Simulation summary

crystal & space group & case & theory & remark & result & measured \\
\hline
CuNi2Co & I-4m2, #119 & - & MS2 & - & average DOS within approximately ±0.2 eV of the Fermi level 0.736 states/eV per atom; ⟨v_F⟩ 3.332 10⁵ m/s; spin polarisation in the vicinity of the Fermi level -54.83 %; largest local spin magnetic moment μ_spin 1.910 μ_B & - \\
V4CuCaO12 & P-1, #2 & - & PET-OMat-S (machine-learned potential) & without LO-TO splitting & highest phonon wavenumber at q = 0 (without LO–TO splitting) 972 cm^-1 & - \\
Sc2LuLaO6 & Pm, #6 & - & DFT-PBE & doubtful: it includes the strain energy of another functional's geometry & E_form -3.4 eV atom⁻¹ & - \\
rock-salt AgCl & Fm-3m & -1.5% uniaxial strain along [110] & HSE06@PBE & - & theoretical minimum direct band gap 4.678 eV & unstrained AgCl (Fm-3m): smallest direct gap = 5.15 eV (single crystal, direct transition at zone centre) \\
InGaAsSb & P3m1 & +1% biaxial strain in the (0001) plane & DFT-r2SCAN & - & theoretical band gap E_g 0.0 eV & - \\
ordered PbTe0.5S0.5 & P4/mmm, #123 & - & TPSS & doubtful: the gap is so narrow that the bands may be crossed or inverted & theoretical band gap E_g 0.1 eV & - \\
brookite TiO2 & Pbca & +1.2% biaxial strain in the (001) plane & DFT-PBEsol & - & total energy per atom referenced to zero strain 2.698 meV/atom; average in-plane stress (tensile positive) 3.693 GPa & - \\
Ba2NbSnO6 & P4/mmm & -0.75% biaxial strain in the (001) plane & DFT-PBE & doubtful & average DOS within approximately ±0.2 eV of the Fermi level 0.141 states/eV per atom & - \\
Lu2Sn2O7 & Fd-3m & - & DFT-PBEsol & - & arithmetic mean of the Voigt and Reuss shear moduli 98.52 GPa; polycrystalline Young's modulus (Hill) 250.7 GPa; elastic constant C11 336.1 GPa; elastic constant C12 107.2 GPa; elastic constant C44 89.13 GPa & - \\
Sn2Si & Imma & +1% uniaxial strain along [010] & PET-MAD-S 1.6 (machine-learned potential) & - & mean atomic volume 30 Å³/atom & - \\
In3AlGa2As6 & P31m & - & DFT-PBEsol & - & E_form -0.2 eV atom⁻¹ & - \\
Al2CoRu & P4/mmm, #123 & - & PET-OMat-S (machine-learned potential) & - & frequency of the lowest Γ-point optical mode (negative values denote imaginary frequencies) 174.8 cm^-1 & - \\
calcite-type CdCO3 & - & (10-10)-plane biaxial strain: -1.5% & DFT-PBEsol & - & reciprocal of the direction-averaged inverse hole effective mass 1.614 m0 & - \\
NiSi2 & Fm-3m & - & DFT-PBEsol & - & frequency of the lowest Γ-point optical mode (negative values denote imaginary frequencies) 309.9 cm^-1 & - \\
Fe3Mn3HfSiGe5 & P2, #3 & (100)-plane biaxial strain: +0.8% & DFT-PBEsol & - & longest center-to-vertex distance in the Ge coordination polyhedron 3.152 angstrom; strain along the (100) plane normal -0.440 % & - \\
ordered AlP0.75As0.25 & Amm2, #38 & -1.2% [010] uniaxial strain & GFN1-xTB (tight binding) & - & total energy per atom referenced to zero strain 0.948 meV/atom; σ_uniaxial (tensile > 0) -1.193 GPa & - \\
SnSSe & P3m1, #156 & +1.2% [1-100] uniaxial strain & PBE0@PBE & - & theoretical band gap E_g 1.9 eV & SnSSe (alloy, P-3m1): band gap = 1.59 eV (nanostructure, diffuse reflectance) \\
Nb6AsP5 & Imm2, #44 & +0.8% [010] uniaxial strain & MACE-MPA-0 (machine-learned potential) & - & mean atomic volume 16 Å³/atom & - \\
Bi2Ni & C2/m, #12 & under biaxial strain of -2.4% in the (001) plane, other dimensions fixed & DFT-PBEsol & - & average DOS within approximately ±0.2 eV of the Fermi level 0.464 states/eV per atom & - \\
ordered PbS0.2Te0.8 & I4/mmm, #139 & - & PET-OMAD-S (machine-learned potential) & - & mean atomic volume 32 Å³/atom & - \\
HfSi3C4 & P3m1 & - & LAK & - & theoretical band gap E_g 1.3 eV & - \\
ordered Li3Cd0.5Zn0.5 & R-3m, #166 & - & DFT-PBEsol & - & unit-cell parameter a 4.558 angstrom; unit-cell parameter c 22.32 angstrom; ρ_calc 2.722 g cm⁻³; mean nearest-neighbour (NN) spacing 2.747 angstrom; d_min(Li–first shell) 2.708 angstrom; longest center-to-vertex distance in the Li coordination polyhedron 3.251 angstrom & - \\
ordered Ta0.5Nb0.5N & P2/m, #10 & - & DFT (LDA) & - & unit-cell parameter a 5.349 angstrom; cell length b 3.083 angstrom; unit-cell parameter c 7.541 angstrom; ρ_calc 12.09 g cm⁻³; mean nearest-neighbour (NN) spacing 2.151 angstrom; angle β between the conventional lattice vectors a and c 90.03 degrees & - \\
SiO2 & I41/amd & - & DFT (LDA) & - & total-energy difference E − E_C2/c 7.94 meV/atom & - \\
hexagonal close-packed Ti & - & (0001)-plane biaxial strain: -0.8% & EAM (force field) & - & total energy per atom referenced to zero strain 1.228 meV/atom; average in-plane stress (tensile positive) -1.592 GPa & - \\
ordered Sn0.25Ge0.375Si0.375 & Cm, #8 & - & optB88-vdW & - & average DOS within approximately ±0.2 eV of the Fermi level 0.039 states/eV per atom & - \\
GaIn2Sb3 & Imm2, #44 & - & DFT-r2SCAN & - & unit-cell parameter a 4.535 angstrom; cell length b 13.60 angstrom; unit-cell parameter c 6.420 angstrom; ρ_calc 5.574 g cm⁻³; mean nearest-neighbour (NN) spacing 2.720 angstrom; d_min(In–first shell) 2.822 angstrom & - \\
AgAuCd2 & Fm-3m, #225 & - & DFT-PBE & without LO-TO splitting & highest phonon wavenumber at q = 0 (without LO–TO splitting) 119 cm^-1 & - \\
ordered Sn0.2Ge0.4Si0.4 & Cm, #8 & (100)-plane biaxial strain: -3% & DFT-PBEsol & - & longest center-to-vertex distance in the Ge coordination polyhedron 2.593 angstrom; strain along the (100) plane normal 1.861 % & - \\
Ga4AgAu & Pmn21, #31 & - & PBE+D4 & doubtful: it includes the strain energy of another functional's geometry & E_form -0.1 eV atom⁻¹ & - \\
AlN & F-43m, #216 & - & DFT (LDA) & - & theoretical band gap E_g 3.2 eV & band gap = 5.34 eV (zinc blende, indirect) \\
NiCO3 & R-3c & spins alternating (0001) planes & DFT-r2SCAN & - & theoretical band gap E_g 3.0 eV & - \\